Calculated properties

ordered Ge₀.₂₅Si₀.₇₅O₂ (space group Immm, orthorhombic), -1.5% biaxial strain in the (001) plane by PBE => energy relative to the unstrained cell 9.248 meV/atom, mean in-plane stress, positive in tension -11.86 GPa
SnTiSr₂O₆ (space group P4/mmm, tetragonal), at 8 GPa by LDA => calculated band gap 3.09 eV
NbZr₂HfO₈ (space group P4̄m2, tetragonal), +3% biaxial strain in the (110) plane by PBEsol => energy relative to the unstrained cell 21.47 meV/atom, mean in-plane stress, positive in tension 10.08 GPa
CuAuHf₄ (space group C2/m, monoclinic), -2% biaxial strain in the (001) plane by MACE-MPA-0 (machine-learned potential) => energy relative to the unstrained cell 11.16 meV/atom, mean in-plane stress, positive in tension -4.545 GPa
rutile SnO₂ (space group P4₂/mnm, tetragonal), -3% uniaxial strain along [001] by MACE-MPA-0 (machine-learned potential) => lowest optical phonon at the zone centre (negative if imaginary) 108.2 cm⁻¹
Li2MnCoP2 (space group P-4m2), -1% biaxial strain in the (001) plane by MACE-MPA-0 (machine-learned potential) => volume 13.3 Å³ per atom
HfTi2Ta3N6 (space group Pmm2), +1.5% uniaxial strain along [001] by AM05 => density of states within about 0.4 eV of the Fermi level 0.420 states/eV per atom
Sn₃NiCu₂Ca₃ (space group Imm2, orthorhombic) by PBE => lattice constant a 4.580 Å, lattice constant b 22.09 Å, lattice constant c 7.883 Å
spinel Sn3N4 (space group Fd-3m) by HSE06@PBE => calculated band gap 1.55 eV [experiment: band gap = 1.6 eV (γ, spinel, direct, approximate)]
VTiO₄ (space group Cmmm, orthorhombic) by r2SCAN => density of states within about 0.2 eV of the Fermi level 0.437 states/eV per atom, spin polarisation near the Fermi level 100 %, largest spin moment on one atom 1.037 μB
AlCuO₂ (space group I4̄2d, tetragonal), +2.4% biaxial strain in the (001) plane by SevenNet-0 (machine-learned potential) => energy relative to the unstrained cell 5.667 meV/atom, mean in-plane stress, positive in tension 3.260 GPa
Sb₂Te₃ (space group R3̄m, rhombohedral) by PET-OMat-S+D3(BJ) (machine-learned potential) => elastic constant C44 21.87 GPa
AgNiRu₂ (space group R3̄m, rhombohedral) by PET-OMat-S (machine-learned potential) => volume 14.0 Å³ per atom
AgInTe2 (space group P-4m2), +2.4% shear strain between [001] and [110] by MS2 (remark: doubtful: so small a gap may close between the k-points) => calculated band gap 0.03 eV [experiment: unstrained AgInTe2 (chalcopyrite, I-42d): band gap = 0.95 eV (thermal gap at 0 K)]
β-Si₃N₄ by r2SCAN => lowest optical phonon at the zone centre (negative if imaginary) 185.3 cm⁻¹, mean electronic relative permittivity 4.005 [experiment: electronic permittivity = 4]
2H-SiC (space group P63mc), +1% uniaxial strain along [0001], other dimensions held by WC => calculated band gap 2.14 eV [experiment: unstrained SiC (2H, P63mc): band gap = 3.2 eV]
Zr3Cu4Si2 (space group P-62m) by PBEsol => formation energy -0.58 eV per atom
ordered Ni₂Ge₀.₅Si₀.₅ (space group C2/m, monoclinic) by MACE-MPA-0 (machine-learned potential) => formation energy -0.39 eV per atom
TiSnSe4 (space group P-3m1) by LDA => elastic constant C33 40.11 GPa, elastic constant C44 10.23 GPa, Poisson's ratio (Hill average) 0.269
HgTe (space group F4̄3m, cubic) by r2SCAN => volume 35.6 Å³ per atom [experiment: volume = 33.85 Å³/atom (diffraction)]
AlB2-type VB₂ (space group P6/mmm, hexagonal) by revPBE => density of states within about 0.2 eV of the Fermi level 0.426 states/eV per atom, mean Fermi velocity 4.705 10⁵ m/s
Pt₂PbS₂Te (space group P4̄m2, tetragonal) by PET-OMAD-S (machine-learned potential) => volume 23.9 Å³ per atom
Zr3Si5C8 (space group P-4), +0.5% biaxial strain in the (100) plane by PBE => calculated smallest direct gap 0.377 eV
MoW₄NbC₆ (space group P6̄m2, hexagonal) by revPBE (remark: doubtful: it includes the strain energy of another functional's geometry) => formation energy -0.20 eV per atom
PdGeAs (space group F4̄3m, cubic) by PBE => calculated band gap 0.00 eV
Hf3TaSe7Te (space group P3m1), -1.5% uniaxial strain along [0001] by PBE => density of states within about 0.4 eV of the Fermi level 0.281 states/eV per atom
Al₂LuYO₆ (space group P3̄m1, trigonal), -0.8% biaxial strain in the (0001) plane by PBE => hole mass (harmonic mean over directions) 1.206 m_e, energy relative to the unstrained cell 1.237 meV/atom, mean in-plane stress, positive in tension -1.911 GPa
Pt₅La (space group P6/mmm, hexagonal), +1.6% uniaxial strain along [1-100], other dimensions held by optB88-vdW => energy relative to the unstrained cell 3.954 meV/atom, uniaxial stress, positive in tension 3.922 GPa
Cr₂OSI₂ (space group Pmm2, orthorhombic) by B3LYP => largest spin moment on one atom 3.078 μB
InN by rev-vdW-DF2 => volume 16.2 Å³ per atom [experiment: volume = 15.39 Å³/atom (diffraction)]
YLaO₃ (space group P3m1, trigonal), +0.75% uniaxial strain along [0001] by PBE => mean electron effective mass 1.02 electron masses
Cu₃CsS₂ (space group P3̄m1, trigonal), -1.5% uniaxial strain along [1-100] by PET-MAD-S 1.6 (machine-learned potential) => energy relative to the unstrained cell 0.220 meV/atom, uniaxial stress, positive in tension -0.162 GPa